{"compound": "α-quartz SiO2(0001) with 9.7 geminal silanols per nm²", "system": "surface Si atom (bonded to 4 O; 2.8 Å below the surface's top heavy atom; one of 7 alike)", "method": "r2SCAN ΔSCF on r2SCAN+rVV10 geometries", "remark": "its lab check passed, but had no case like this", "binding energy E_b of the silicon 2p3/2 level with respect to the vacuum level on a scale anchored to one measured peak [eV]": 108.73, "silicon 2p3/2 core-electron binding energy shift (ΔCEBE) from the same level in the substrate [eV]": 0.04, "initial-state contribution to the Si 2p3/2 core-level shift relative to the substrate peak [eV]": -0.03, "screening component of the substrate-referenced silicon 2p3/2 binding-energy shift [eV]": 0.07}
{"compound": "near-interface carbon interstitial in SiO2/4H-SiC(11-20)", "system": "0.9 Å into the 4H-SiC from interface 1, bonded to 1 C + 2 Si at charge +2, bonded to 1 C + 3 Si at charge -2", "method": "r2SCAN", "remark": "one site in one model; shallow levels aren't counted; a lower state of another sort isn't counted; the defect moves or rebonds away from this site", "favoured charge state with the Fermi energy at the 4H-SiC VBM [e]": 1, "thermodynamically stable charge state with the Fermi level at the 4H-SiC CBM [e]": 0.00}
{"compound": "SiO2 on Si(110)", "system": "Si atom (bonded to 3 Si at 2.34 to 2.39 Å; 2.1 Å from the defect's centre; 6.7 Å into the Si from the interface) at a Si vacancy (charge -1; spin moment 1 μB; 6.7 Å into the Si from the interface) in a stack", "method": "r2SCAN ΔSCF on HSE06 geometries", "remark": "atoms' shifts narrowly missed their lab check; one small model of the interface; the mean of any spin-split line; the frozen core made Si's shifts 12% too large in test molecules; not converged with the cell's size", "Si 2p core-level shift relative to the same atom in the defect-free structure [eV]": -1.17}
{"compound": "NiAl", "space_group": "Pm-3m", "system": "(100) surface, outer planes as cut: Al/Ni/Al/Ni at depths of 0.0/1.4/2.9/4.3 Å", "method": "rev-vdW-DF2", "remark": "not checked against measurements", "WF [eV]": 4.16, "experiment": "NiAl (Pm-3m): work function 4.8 eV (single crystal, (110) face)"}
{"compound": "Co(CH2CHCH2)(CO)(a) → Co(CH2CHCH2)(a) + CO(a), CoAl(110), Al/Co termination", "method": "optB88-vdW//rev-vdW-DF2", "remark": "this method puts whole depositions too far uphill; the program warned about an electronic state", "ΔE_rxn (species adsorbed separately) [eV]": -0.43}
{"compound": "gaseous (CH2SiH2)3", "system": "name: 1,3,5-trisilacyclohexane", "method": "PBE0-D3(BJ)//ωB97X-D3(BJ)", "IP_vert [eV]": 9.87, "adiabatic ionization potential [eV]": 9.18}
{"compound": "tetragonal (P42/nmc) HfO2 with Si on 9.38% of the cation sites", "system": "stress-free, one quasi-random Hf29Si3O64 cell", "method": "r2SCAN+rVV10", "remark": "this method missed its lab check; the tetragonal cell is distorted, and is tetragonal only on average", "mean strain-clamped static permittivity, electronic plus ionic": 30.7, "lowest principal static κ at fixed strain": 17.7, "middle principal static relative permittivity at fixed strain": 34.0, "largest principal static dielectric constant at fixed strain": 40.3}
{"compound": "sinoite (Si2N2O)", "system": "substitutional F on the O site paired with an O antisite on the N site (F_O–O_N), charge 0, atom: O with 2 Si at 1.65 to 1.66 Å, part of the defect", "method": "r2SCAN ΔSCF", "remark": "such values missed their lab check", "O 1s core-electron binding energy shift (ΔCEBE) relative to the pristine lattice [eV]": 0.51, "initial-state term of ΔE_B(O 1s) (defective minus perfect crystal) [eV]": 0.61, "screening contribution to the O 1s binding-energy shift with respect to the pristine crystal [eV]": -0.10}
{"compound": "wurtzite GaN", "space_group": "P63mc", "system": "substitutional B on the Ga site paired with substitutional F on the N site (B_Ga–F_N), charge +2, Cs symmetry, local vibrational mode: the 8th highest of 9, in a phonon gap", "method": "r2SCAN", "fraction of the mode's kinetic energy on one N atom 1.52 Å from the defect B atom": 0.25, "fractional contribution to the mode's kinetic energy from the larger contributor of 2 nitrogen atoms 1.53 Å from the defect's boron": 0.25, "fraction of the mode's kinetic energy localized on the defect's B atom": 0.19, "fraction of the mode's kinetic energy on an N atom 1.53 Å from the defect's B (smaller fraction of 2 such atoms)": 0.12}
{"compound": "one Co atom on free-standing pristine graphene, at 6% biaxial tension", "system": "where it lands", "method": "r2SCAN+rVV10", "remark": "this method missed its lab check", "distance from the sheet's mid-plane [angstrom]": 1.42}
{"compound": "polar orthorhombic (Pca21) Hf0.5Zr0.5O2 with Ti on 6.25% of the cation sites", "system": "(001) film at +1% biaxial strain, one quasi-random Hf15Zr15Ti2O64 cell, uniform polarization reversal with oxygen crossing the cation planes, through Pbcm", "method": "r2SCAN", "remark": "not checked against measurements", "energy barrier to polarisation reversal, ΔE_b [meV per formula unit]": 163.0, "relative energy of the reversed state (initial state = 0, dopants not redistributed) [meV per formula unit]": 0.8, "P_s = ΔP/2 along the c axis [μC/cm2]": 74.1}
{"compound": "the gas-phase dissociation SiF2(SMe)⁻ → SiF2⁻ + SMe", "method": "ωB97M-V//ωB97X-D3(BJ)", "remark": "not checked against measurements", "E_diss at 0 K [eV]": 3.59}